When LaVO4 (P21/c) is measured, the volume is 13.91 Å³/atom (diffraction).
Task: estimate the r2SCAN-L result for t-lanthanum vanadate.
Answer: volume 15.2 Å³ per atom

Task: estimate the OFR2 result for Hf3C2N in P-3m1.
Answer: mean density of states in a window of roughly ±0.2 eV centred on E_F 0.157 states/eV per atom

Task: estimate the r2SCAN+rVV10 result for Ti2CO in P4/mmm.
Answer: mean density of states in a window of roughly ±0.2 eV centred on E_F 0.441 states/eV per atom and average v_F 5.751 10⁵ m/s

Task: estimate the HSE result for CaZrHf2O7 in C2 (remark: doubtful).
Answer: harmonic average of the effective mass of holes over crystal directions 2.279 m₀

Task: estimate the B3LYP result for MgY2GeN4 in I-42m.
Answer: theoretical electronic band gap 2.76 eV

Q: What does r²SCAN give for LaMgNi2Ga2 in P-3m1?
A: The a-axis lattice constant is 4.201 Å, the unit-cell parameter c is 7.067 Å, the ρ_calc is 6.456 g/cm³, the mean NN distance is 2.606 Å, the minimum first-shell coordination distance d_min of Ga is 2.455 Å and the distance from Ga to its farthest first-shell neighbor is 2.468 Å.

Task: estimate the evGW@r2SCAN result for GaAl2As2Sb in I-4m2.
Answer: theoretical electronic band gap 1.90 eV

Q: What does HSE give for In3GaP3As in Pm?
A: The a-axis lattice constant is 5.844 Å, the b lattice parameter is 4.123 Å, the unit-cell parameter c is 8.277 Å, the ρ_calc is 4.846 g/cm³, the mean NN distance is 2.478 Å and the angle between the a and c axes of the conventional cell is 90.07 °.

Task: estimate the GGA-PBEsol result for VW3 in I4/mmm.
Answer: volume 15.0 Å³ per atom

Q: What does r²SCAN give for Ru2NiAl3 in P-3m1 (pressure: 5 GPa)?
A: The theoretical electronic band gap is 0.00 eV.

Q: What does Stillinger-Weber (force field) give for CdZn3Se4 in R3m (+2.4% biaxial strain in (11-20), no Poisson relaxation)?
A: The strain energy per atom is 12.35 meV/atom and the average in-plane stress (tensile positive) is 3.386 GPa.

Q: What does GGA-PBEsol give for Ga7P3As3Sb in R3m (under uniaxial strain of +2.4% in the [0001] direction, other dimensions fixed)?
A: The lowest optical phonon frequency at Γ (imaginary shown as negative) is 33.53 cm-1.